Calculated properties

compound, space group, system, functional, remark, result, experiment
GaAlN2, P4/mmm, "neutral N vacancy (next to 4 Al and 2 Ga), under +0.8% of biaxial strain in the (001) plane, 32-atom cell", LDA, -, theoretical gap between filled and empty levels 0.000 eV, -
In₃AlGa₂P₃As₃, #8, "(010) face, film 12.2 angstroms in thickness", PBEsol, -, ionization energy 5.0 eV, -
HfTa₂C₃, #164, -, PBE, -, density of states within about 0.4 eV of the Fermi level 0.287 states/eV per atom, -
Ga₆Al₁₂P₃Si₂As₁₃, #157, close dopant pair, LDA, -, interaction energy of the pair (negative for attraction) -0.267 eV, -
AlIn3P2O10, P1, -, PBEsol, doubtful, hole mass (harmonic mean over directions) 2.739 m_e, -
BaTe (barium telluride), -, "(110)-oriented slab, ca. 10 Å thick, outermost barium exchanged for strontium", LDA, -, theoretical smallest direct gap 1.749 eV, -
B2NP, R3m, "neutral P vacancy, 52-atom cell, from the pure elements", LDA, doubtful: it includes the strain energy of another functional's geometry, defect formation energy 3.1 eV, -
HfTiO₄ (hafnium titanate), #4, "(100) face, film 9.9 angstroms in thickness", PBE, -, ionization energy 7.3 eV, -
SrCaTi2O6, I-42m, "neutral Ti-on-Ca antisite, 40-atom cell, from the pure elements", PBEsol, -, defect formation energy 3.0 eV, -
zinc-blende ZnS, F-43m, -, PET-OMat-S+D3(BJ) (machine-learned potential), -, energy of formation -0.9 eV/atom, "formation enthalpy -205.98 kJ/mol (sphalerite, 298.15 K)"
rocksalt yttrium nitride, #225, -, PBE, doubtful: the gap is so narrow that the bands may be inverted, hole mass (harmonic mean over directions) 0.376 m_e, -
β-InSe, P63/mmc, "sheet, 2 layers", PBE+D3(BJ), -, cleavage energy 0.3 J/m2, -
Ba₂F₂BrCl, #99, -, HSE06@PBE, -, theoretical widest gap near the Fermi level 6.331 eV; theoretical gap between filled and empty levels 6.331 eV, -
Cd₅S₃SeTe, #160, "(112̄0) face, film 6.4 angstroms in thickness", PBE, -, theoretical smallest direct gap 1.826 eV, -
WSe₂ (tungsten diselenide), -, "Nb-on-W substitution (Nb_W) in a sheet, dopant: Nb, 25%", LDA, -, work function 5.7 eV, -
Sc3AlN4, Pmmm, -, MACE-MPA-0 (machine-learned potential), -, energy of formation -1.7 eV/atom, -
Fe₂CoNiB₂, #8, -, SCAN, -, net moment 1.1 μB/atom, -
CoFe, Pm-3m, -, PBEsol, -, lattice constant a 2.797 Å; density 8.708 g/cm³; mean distance to the nearest neighbour 2.422 Å; shortest distance between two atoms 2.422 Å, "a = 2.857 Å (diffraction), density 8.23 g/cm³ (wairauite, calculated from X-ray cell)"
LiAg, #194, "(101̄0) face, film 5.1 angstroms in thickness", revPBE, -, theoretical band gap 0.0 eV, -
Nb₂As₃P, -, "(010)-oriented slab, thickness ≈ 8 Å, indices referred to the ordered cell, Bi substituted for the outermost As", PBEsol, -, density of states within about 0.2 eV of the Fermi level 0.516 states/eV per atom, -
Ca₆N₂BiSb, #225, -, PBE, -, density 4.243 g/cm³; mean distance to the nearest neighbour 2.650 Å; lattice constant a 9.789 Å; mean distance from Bi to its 12 nearest neighbours 3.461 Å; mean distance from Sb to its 12 nearest neighbours 3.461 Å, -
CSi₃, #156, -, Tersoff (force field), -, volume 14 Å³/atom, -
Co₃Ni₃Sn₄TeS₃, #8, -, PBEsol, -, energy of formation -0.3 eV/atom, -
FeNbSe₄, #8, -, r²SCAN+rVV10, -, density of states at the Fermi level 0.240 states/eV per atom, -